{"formula": "TaAuCu", "sg": "P-6m2", "xc": "EAM (force field)", "volume [Å³ per atom]": 16.1}
{"formula": "B2 LiPd", "experiment": "volume 13.19 Å³/atom (diffraction)", "xc": "DFT (PBEsol)", "volume [Å³ per atom]": 12.7}
{"formula": "Ca2Zn2SeS3", "sg": "C2", "xc": "DFT (PBEsol)", "volume [Å³ per atom]": 22.1}
{"formula": "Sn2GeSi5", "sg": "P3m1", "xc": "DFT (PBEsol)", "elastic constant C44 [GPa]": 35.31, "Poisson's ratio (Hill average)": 0.260, "Vickers hardness (empirical estimate) [GPa]": 6.109, "longitudinal speed of sound in a polycrystal [km/s]": 5.616, "transverse speed of sound in a polycrystal [km/s]": 3.199, "elastic Debye temperature [K]": 368.8}
{"formula": "Cu2O", "sg": "Pn-3m", "experiment": "highest zone-centre phonon 605 cm⁻¹ (cuprite, single crystal, infrared reflectance with Kramers-Kronig transformation)", "xc": "PET-OMat-S+D3(BJ) (machine-learned potential)", "remark": "without LO-TO splitting", "highest zone-center phonon frequency [cm⁻¹]": 660}
{"formula": "Li4HF3", "sg": "Pm-3m", "xc": "TM", "mean electron effective mass [electron masses]": 1.26}
{"formula": "Ge2In2STe4", "sg": "P-3m1", "xc": "rVV10", "lowest optical phonon at the zone centre (negative if imaginary) [cm⁻¹]": -113.8}
{"formula": "CsY2TlSe4", "sg": "P-6m2", "xc": "optB88-vdW", "volume [Å³ per atom]": 30.6}
{"formula": "MgInBr2Cl", "sg": "P4/mmm", "case": "+2% [110] uniaxial strain", "xc": "DFT (r2SCAN)", "energy relative to the unstrained cell [meV/atom]": 1.343, "uniaxial stress, positive in tension [GPa]": 0.768}
{"formula": "Ta4CP2N", "sg": "P-3m1", "xc": "DFT (PBEsol)", "elastic constant C33 [GPa]": 420.8, "elastic constant C44 [GPa]": 180.5, "Poisson's ratio (Hill average)": 0.285, "longitudinal speed of sound in a polycrystal [km/s]": 5.687, "transverse speed of sound in a polycrystal [km/s]": 3.118, "elastic Debye temperature [K]": 438.8}
{"formula": "Cs4TlI4Cl", "sg": "I4", "xc": "DFT (PBEsol)", "remark": "without LO-TO splitting", "highest zone-center phonon frequency [cm⁻¹]": 110}
{"formula": "ordered Ga0.5Al0.5BN2", "sg": "R3m", "xc": "DSH", "calculated smallest direct gap [eV]": 5.728}
{"formula": "Sb2O2Se", "sg": "I4/mmm", "xc": "hybrid DFT (HSE06)", "formation energy [eV per atom]": -0.76}
{"formula": "Ba2HFI2", "sg": "P-4m2", "xc": "hybrid DFT (HSE06)", "calculated smallest direct gap [eV]": 4.575}
{"formula": "KSrRhF6", "sg": "P312", "case": "+1.5% biaxial strain in the (11-20) plane", "xc": "OFR2", "calculated smallest direct gap [eV]": 2.207}
{"formula": "VMo", "sg": "Fd-3m", "xc": "PET-OMAD-S (machine-learned potential)", "volume [Å³ per atom]": 14.1}